LDA predicts that Sr2CP2Cl2 in C2/m, no. 12 ((001) plane strained biaxially by -2%) has a hole effective mass (harmonic mean over directions) of 0.724 m_0, a strain energy of 2.132 meV atom⁻¹ and an average in-plane stress (σxx + σyy)/2 (tensile > 0) of -0.693 GPa. BLYP gives PdAu in R-3m (+0.75% biaxial strain in the (0001) plane) a volume of 18 Å³ per atom. r2SCAN+rVV10 predicts that Bi2Si3O9 in P63/m, no. 176 has a calculated minimum direct band gap of 3.959 eV. WC predicts that trigonal Te in P3121 (+2.25% uniaxial strain along [1-100]) (remark: doubtful: the gap is so narrow that the bands may be crossed or inverted) has a calculated bandgap energy of 0.1 eV. In experiments on unstrained Te (P3121), the band gap is 0.33 eV. mBJ gives LiPZr2O6 in P4/mmm, no. 123 (remark: doubtful) a hole effective mass (harmonic mean over directions) of 2.156 m_0. AM05 predicts that BeCo2O3 (beryllium cobalt oxide) in Imm2, no. 44 has a total magnetic moment per atom of 0.0 μB/atom. WC gives Nb4Ta4SiCN4 in C222, no. 21 a calculated bandgap energy of 0.0 eV. GGA-PBE gives L12 Pt3Ga in Pm-3m an E_form of -0.4 eV/atom. When it is measured, the formation enthalpy is -165 kJ/mol (powder, direct synthesis calorimetry at 1373 K). EAM (force field) predicts that hcp Al ((0001) plane strained biaxially by -0.5%) has a lowest optical phonon frequency at Γ (imaginary shown as negative) of 120.3 cm^-1. r²SCAN gives Cd3Sn2ZnO6 (cadmium tin zinc oxide) in P4mm, no. 99 a N(E) within ~0.4 eV of EF of 0.048 states/eV per atom. HSE06@PBE gives SnGeN2 in Ima2, no. 46 a calculated bandgap energy of 1.1 eV. GGA-PBEsol predicts that MgCdHf2O6 (magnesium cadmium hafnium oxide) in R3, no. 146 has a hole effective mass (harmonic mean over directions) of 1.488 m_0. r²SCAN predicts that FeSnF4 (iron tin fluoride) in Cmmm, no. 65 has a maximum atom-resolved spin moment of 3.718 μ_B. GGA-PBE gives Ge3Si3N8 in C2, no. 5 (remark: doubtful: it includes the strain energy of another functional's geometry) an E_form of -0.5 eV/atom. GGA-PBE gives ZrNbF6 in Fm-3m (-0.5% biaxial strain in the (111) plane) a N(E) within ~0.2 eV of EF of 1.086 states/eV per atom, a strain energy of 0.082 meV atom⁻¹ and an average in-plane stress (σxx + σyy)/2 (tensile > 0) of -0.118 GPa. GGA-PBEsol gives LiCuIn2Se4 (lithium copper indium selenide) in I-4, no. 82 ((001) plane strained biaxially by -1%) a lattice parameter a of 5.772 angstrom, a cell length c of 11.86 angstrom, a density ρ of 5.176 g cm⁻³, an average distance from each atom to its closest neighbor of 2.461 angstrom, a minimum distance from In to its nearest neighbors of 2.599 angstrom and a maximum distance from In to its first-shell neighbors of 2.601 angstrom.